crystal & space group & method & atomic volume [Å^3/atom] & observed \\
\hline
cubic rubidium calcium fluoride & - & vdW-DF2 & 19 & volume 17.56 Å³/atom (diffraction) \\
Eu2O2(SO4) & C2/c & vdW-DF3-opt2 & 12 & volume 12.36 Å³/atom (diffraction) \\
vacancy-ordered double perovskite cesium hexaiodostannate(IV) & - & r2SCAN+D4 & 45 & volume 43.67 Å³/atom (293 K, diffraction) \\
AgBiP$_{2}$S$_{6}$ & P$\bar{1}$, triclinic & LAK & 24 & volume 21.67 Å³/atom (293 K, diffraction) \\
Co$_{2}$FeGa & Fm$\bar{3}$m, cubic & GGA-PBE & 12 & volume 11.80 Å³/atom (diffraction) \\
Li$_{3}$N (lithium nitride) & P6/mmm, hexagonal & r²SCAN & 11 & volume 11.36 Å³/atom (diffraction) \\
α-calcium & - & GGA-PBEsol & 41 & volume 43.34 Å³/atom (diffraction) \\
diamond-cubic germanium & - & PBE0 & 23 & volume 22.64 Å³/atom (298 K, diffraction) \\
CsCuZrS$_{3}$ & Cmcm, orthorhombic & rev-vdW-DF2 & 24 & - \\
1T-vanadium dichloride & - & SCAN & 22 & - \\
cotunnite-type thorium(IV) sulfide & - & AM05 & 22 & volume 22.29 Å³/atom (diffraction) \\
CdSc$_{2}$S$_{4}$ thiospinel & - & optB86b-vdW & 22 & - \\
FeB-type HfSi & Pnma & revTPSS & 17 & volume 16.97 Å³/atom (diffraction) \\
SnNb$_{2}$O$_{6}$ (tin niobate) & C2/c, monoclinic & vdW-DF2 & 14 & volume 12.87 Å³/atom (diffraction) \\
beta-lead(IV) oxide & P4$_{2}$/mnm, tetragonal & rVV10 & 15 & volume 13.88 Å³/atom (diffraction) \\
σ-Ta2Al & P42/mnm & PET-OMATPES (a learned potential that was trained on r2SCAN), at its own relaxed structure and not DFT's & 17 & - \\
trigonal cesium antimony chloride & P321, trigonal & r²SCAN & 34 & volume 33.68 Å³/atom (diffraction) \\
Zr$_{5}$Ge$_{3}$ & P6$_{3}$/mcm, hexagonal & HSEsol & 19 & - \\
M-type hexaferrite PbFe$_{12}$O$_{19}$ & - & PBE0 & 11 & volume 10.44 Å³/atom (diffraction) \\
C14 TaMn$_{2}$ & - & SCAN & 14 & volume 13.26 Å³/atom (diffraction) \\
cubic zinc(II) selenide & - & GGA-PBE & 24 & volume 22.55 Å³/atom (diffraction) \\
HfRh$_{3}$ & Pm$\bar{3}$m, cubic & r2SCAN+rVV10 & 15 & volume 14.96 Å³/atom (diffraction) \\
MgIn2S4 & Imma & rVV10 & 23 & MgIn2S4 (Fd-3m): volume 21.80 Å³/atom (diffraction) \\
Rh2FeSn & I4/mmm & rev-vdW-DF2 & 15 & - \\